Simulation summary

formula  space group  system  functional  remark  result  measured
Cs5RbBr6  P-3m1  on the lattice of Cs5RbCl6  PBE+D3(BJ)  -  calculated minimum direct energy gap 4.794 eV  -
half-Heusler YPtBi  -  -4.5% isotropic strain within the (111) plane  DFT (LDA)  -  mean atomic volume 23 Å^3/atom  -
cassiterite (SnO₂)  -  +2.4% isotropic strain within the (110) plane  SevenNet-l3i5 (machine-learned potential)  -  lowest zone-centre optic mode frequency (negative when imaginary) 132.1 cm^-1  -
half-Heusler LuNiSb  F-43m  -  DFT (PBE)  -  calculated minimum direct energy gap 1.107 eV  -
tetragonal SnSiO₄  P-42₁m  -  DFT (PBE)  without LO-TO splitting  top zone-centre optical mode 816 cm^-1  -
cubic K₂CuSbCl₆  Fm-3m  -  RPBE  -  mean atomic volume 30 Å^3/atom  -
orthorhombic gallium aluminum phosphide (GaAl₄P₅)  Imm2  external pressure of 1.5 GPa  HSE06@PBE  -  calculated minimum direct energy gap 2.310 eV  -
beta-tridymite SiO₂  -  -3% [1-100] uniaxial strain  hybrid DFT (HSE06)  -  calculated electronic band gap 7.1 eV  unstrained SiO2 (phase not stated): band gap = 9.0 eV (300 K)
hexagonal Ti₃Co₃GeSi₂  P-62m  -  DFT (r2SCAN)  -  total magnetic moment per atom 0.1 Bohr magnetons per atom  -
trigonal magnesium copper zinc oxide (MgCuZn₄O₆)  P3m1  -  MACE-MPA-0 (machine-learned potential)  -  Hill shear modulus 34.68 GPa; polycrystalline Young's modulus (Hill) 95.39 GPa; second-order elastic constant C11 185.4 GPa; second-order elastic constant C12 113.8 GPa; second-order elastic constant C13 93.60 GPa; second-order elastic constant C33 179.1 GPa  -
In3AlP4  P-43m  +2.4% biaxial strain in the (001) plane, other dimensions held  SevenNet-0 (machine-learned potential)  -  strain energy 11.59 meV/atom; mean biaxial stress (tension positive) 2.937 GPa  -
cubic PbZrO₃  Pm-3m  relaxed from Pm-3m  DFT (PBE)  -  calculated minimum direct energy gap 2.415 eV  -
orthorhombic ZrTeO₄  Cmmm  -  DFT (PBEsol)  -  mean atomic volume 13 Å^3/atom  -
Sn₂S₃Se  -  freestanding sheet, strained +2% along both in-plane axes  rSCAN  doubtful  E_vac − E_CBM 5.3 eV  -
orthorhombic manganese magnesium boride (Mn₂MgB₂)  Cmmm  -  SevenNet-l3i5 (machine-learned potential)  -  mean atomic volume 10 Å^3/atom  -
trigonal TaWSSe₃  P3m1  -1% [11-20] uniaxial strain  vdW-DF-cx  -  density of states within about 0.2 eV of the Fermi energy 0.436 states/eV per atom  -
tetragonal Mn₂PtNi₅ intermetallic  P4/mmm  -  PET-OMat-S (machine-learned potential)  -  second-order elastic constant C44 129.6 GPa  -
tetragonal europium gold antimonide (Eu₅Au₂Sb)  I4/mcm  -  PBE+U  -  heat of formation -0.8 eV/atom  -
Ca3HfTi2O9  P-3m1  -  DFT (r2SCAN)  -  mean atomic volume 12 Å^3/atom  -
W  -  -  DFT (PBE)  -  mean atomic volume 16 Å^3/atom  volume = 15.85 Å³/atom (298 K, diffraction)
orthorhombic GeSiO₄  Cmmm  -  revPBE  -  mean atomic volume 9 Å^3/atom  -
hexagonal WMoS₂Se₂  P-6m2  -0.5% isotropic strain within the (0001) plane  PBE+D3(BJ)  -  strain energy 0.768 meV/atom; mean biaxial stress (tension positive) -1.331 GPa  -
orthorhombic Hf₂CGe  Imm2  -  MACE-MPA-0 (machine-learned potential)  without LO-TO splitting  top zone-centre optical mode 349 cm^-1  -
hexagonal Ga₄Se₃S  P-6m2  -  PBE+D3(BJ)  -  hole effective mass (harmonic mean over directions) 0.253 m_e; energy difference ΔE with respect to the P3m1 arrangement having 17% dissimilar-atom pairs 0.008 meV/atom  -